Computed values

Formula & Space group & Case & Theory & Result & observed \\
\hline
SnGeSeTe & Pmc2_1 & 2D sheet, N = 3 layers & HSE06@PBE & theoretical E_g 1.07 eV & - \\
BiSnSbTe4 & R3m & 2D sheet, layer number N = 1 & optB88-vdW & theoretical smallest direct gap 0.906 eV & - \\
VNbCO(11-20) surface & R3m & 6.1 Å thick film & PBEsol & theoretical E_g 0.00 eV & - \\
CdPd5As & P4/mmm & Zn_Pd (12-fold site), x_Zn = 5% & r²SCAN & unit cell dimension a 4.029 Å; lattice parameter c 6.975 Å; average bond length at the dopant site (12 nearest neighbors) 2.832 Å; relative change in mean atomic volume -0.174 % & - \\
Cd3SeS2 & Cmc21 & - & LDA & theoretical smallest direct gap 0.658 eV & - \\
α-ThSi2-type LaSi2 & - & - & PBE & average volume per atom 21.7 Å³/atom & - \\
ZnCdO2(110) surface & P4/mmm & 4.5 Å thick film & PW91 & ionization energy 4.58 eV & - \\
rutile-type SiO2(001) surface & - & 12.1 Å thick film & r2SCAN+rVV10 & theoretical E_g 3.29 eV & bulk SiO2 (P42/mnm): optical gap 8.75 eV (single crystal, 290 K, optical absorption threshold) \\
AlGa5N6(10-10) surface & P31m & 14.3 Å thick film & PBEsol & conduction band minimum below the vacuum level 3.91 eV & - \\
SnGe3O8 & Pmmm & - & PBE & heat of formation -1.42 eV atom⁻¹ & - \\
CuAu-ordered InGaSb2 & P-4m2 & neutral Ga-on-Sb antisite, 32-atom cell & PBE & mean outward relaxation of the nearest neighbours around the defect -0.167 Å; maximum host-atom displacement 0.243 Å & - \\
SnGeSi4(11-20) surface & P3m1 & H-terminated 6.1 Å slab & HSE06@PBE & theoretical smallest direct gap 2.081 eV & - \\
Cd2Br3Cl & Fmm2 & - & RPBE+D3 & conduction-band effective mass 0.33 m₀ & - \\
B4N3P & Cm & - & PBE & conduction-band effective mass 0.36 m₀ & - \\
CuSn2O3 & P4/nmm & 2D sheet, layer number N = 1 & LDA & heat of formation -1.08 eV atom⁻¹ & - \\
BP & P6_3/mmc & 2D sheet, layer number N = 1 & rev-vdW-DF2 & cleavage energy E_cl 0.35 J/m^2 & - \\